DFT results

We ran LDA on tetragonal Sn₄InCo [P4/mmm] (same cell size and shape as CoAuSn₄) (remark: doubtful) and found that its DOS near EF (about ±0.2 eV) is 0.500 states/eV per atom.
When ScNiGe [P63mc] is calculated with LDA, the DOS near EF (about ±0.2 eV) is 0.675 states/eV per atom.
When CaAu4Sb2 [R-3m] is calculated with N12-SX, the DOS near EF (about ±0.2 eV) is 0.171 states/eV per atom.
When Ba3Mn2O5 [Immm] is calculated with HISS (remark: not the ground state), the DOS near EF (about ±0.2 eV) is 0.097 states/eV per atom, the spin polarisation of the electronic states near the Fermi level is 19.13 % and the max. atomic spin moment ms is 3.288 μ_B.
When trigonal V₂HfC₂N [P3m1] is calculated with TPSS, the DOS near EF (about ±0.2 eV) is 0.373 states/eV per atom.
When tetragonal GaZn₂Ca₃ [P4/mmm] is calculated with MS-B86bl, the DOS near EF (about ±0.2 eV) is 0.530 states/eV per atom.
When Ta2Zr2GeSi [P4mm] (on the lattice of Ta2V2GeSi) is calculated with r2SCAN, the DOS near EF (about ±0.2 eV) is 0.497 states/eV per atom.
We ran HISS on orthorhombic TiHf₂CN₂ [Imm2] and found that its DOS near EF (about ±0.2 eV) is 0.234 states/eV per atom.
When orthorhombic Ga₂In₂N₃As [Pmm2] (under biaxial strain of +3.6% in the (010) plane) is calculated with r²SCAN-L, the DOS near EF (about ±0.2 eV) is 0.137 states/eV per atom.
We ran r²SCAN+SOC on tetragonal ordered Hf₀.₅Ti₀.₅Zn [P4mm] (same cell size and shape as HfTiAg₂) and found that its DOS near EF (about ±0.2 eV) is 0.659 states/eV per atom and its average vF is 3.625 10⁵ m/s.
We ran r²SCAN+rVV10 on orthorhombic Ni₂Ca₃O₅ [Immm] and found that its DOS near EF (about ±0.2 eV) is 0.233 states/eV per atom and its max. atomic spin moment ms is 0.000 μ_B.
We ran optPBE-vdW on hexagonal Cu₃Sc₃SiGe₂ [P6̄2m] and found that its DOS near EF (about ±0.2 eV) is 0.175 states/eV per atom.
When orthorhombic AuW [Cmme] (same cell size and shape as NbAu) is calculated with PBEsol, the DOS near EF (about ±0.2 eV) is 0.680 states/eV per atom and the average vF is 5.313 10⁵ m/s.
We ran HSE06 on monoclinic TaVGe₄ [C2/m] and found that its DOS near EF (about ±0.2 eV) is 0.284 states/eV per atom.
When tetragonal Nb₃Au₂ [I4/mmm] (P = 3 GPa) is calculated with rVV10, the DOS near EF (about ±0.2 eV) is 0.968 states/eV per atom.
When orthorhombic GaZnCuTi [Pmmm] is calculated with LDA, the DOS near EF (about ±0.2 eV) is 0.698 states/eV per atom and the average vF is 3.676 10⁵ m/s.
When half-Heusler NiZnSb is calculated with r2SCAN, the DOS near EF (about ±0.2 eV) is 0.361 states/eV per atom, the average vF is 8.860 10⁵ m/s, the Drude plasma energy ħω_p averaged over directions is 6.778 eV and the product of resistivity and electron mean free path, averaged over directions is 9.855 10⁻¹⁶ Ω m².
When trigonal Ti₃TaC₂N₂ [P3m1] (same cell size and shape as TaMo₃C₂N₂) is calculated with MS0, the DOS near EF (about ±0.2 eV) is 0.473 states/eV per atom.
When monoclinic nickel phosphorus triselenide [C2/m] (under biaxial strain of +2.4% in the (001) plane) is calculated with optB86b-vdW (remark: not the ground state), the DOS near EF (about ±0.2 eV) is 0.573 states/eV per atom, the spin polarisation of the electronic states near the Fermi level is 9.45 % and the max. atomic spin moment ms is 0.993 μ_B.
When rhombohedral Pt₃Ru₂ [R3̄m] (under biaxial strain of +2.4% in the (0001) plane) is calculated with r2SCAN, the DOS near EF (about ±0.2 eV) is 1.119 states/eV per atom, the energy difference ΔE with respect to the unstrained lattice is 28.77 meV per atom and the mean in-plane normal stress in the tension-positive convention is 12.19 GPa.
When rhombohedral Al₃NiW₂ [R3̄m] ([0001] axis strained uniaxially by -1.5%) is calculated with LDA, the DOS near EF (about ±0.2 eV) is 0.403 states/eV per atom.
When PdCd [Pm-3m] (on the lattice of PdIn) is calculated with HSEsol, the DOS near EF (about ±0.2 eV) is 0.343 states/eV per atom.
When WNbCSi [Pmm2] is calculated with r²SCAN+SOC, the DOS near EF (about ±0.2 eV) is 0.444 states/eV per atom and the average vF is 3.890 10⁵ m/s.
We ran BEEF-vdW on cubic Co₄YMg [F4̄3m] and found that its DOS near EF (about ±0.2 eV) is 1.246 states/eV per atom, its spin polarisation of the electronic states near the Fermi level is -77.91 % and its max. atomic spin moment ms is 1.355 μ_B. In experiments on Co4YMg (F-43m), the ordered moment is 1 μB (for Co, spontaneous magnetization per Co atom).
We ran vdW-DF3-opt1 on orthorhombic AuNb [Cmme] and found that its DOS near EF (about ±0.2 eV) is 0.590 states/eV per atom and its average vF is 5.233 10⁵ m/s.
When Ti2Ni3Al [P4/mmm] (on the lattice of Ti2Ru3Al) is calculated with HISS, the DOS near EF (about ±0.2 eV) is 0.504 states/eV per atom.
When ScZr2Al [I4/mmm] is calculated with optB88-vdW, the DOS near EF (about ±0.2 eV) is 1.037 states/eV per atom and the average vF is 3.360 10⁵ m/s.
When AuPt2Sn [P4/mmm] is calculated with PBEsol+SOC, the DOS near EF (about ±0.2 eV) is 0.525 states/eV per atom.
When Si5C [P3m1] is calculated with r2SCAN, the DOS near EF (about ±0.2 eV) is 0.067 states/eV per atom.
We ran r²SCAN+rVV10 on orthorhombic AlSc₃Si₂ [Immm] (under +1.12% shear between [100] and [010]) and found that its DOS near EF (about ±0.2 eV) is 0.541 states/eV per atom, its energy difference ΔE with respect to the unstrained lattice is 0.786 meV per atom and its stress in shear is 1.205 GPa.
We ran HSEsol on AlCu [P6/mmm] (+2.4% uniaxial strain along [1-100], other dimensions held) and found that its DOS near EF (about ±0.2 eV) is 0.250 states/eV per atom and its uniaxial normal stress (compression negative) is 3.885 GPa.
When trigonal Ag₂Pt₃Mg [P3̄m1] is calculated with PBEsol, the DOS near EF (about ±0.2 eV) is 0.289 states/eV per atom, the elastic stiffness coefficient c11 is 270.4 GPa, the elastic stiffness coefficient c12 is 140.3 GPa, the elastic stiffness coefficient c13 is 100.8 GPa, the elastic stiffness coefficient c33 is 306.6 GPa and the elastic stiffness coefficient c44 is 31.17 GPa.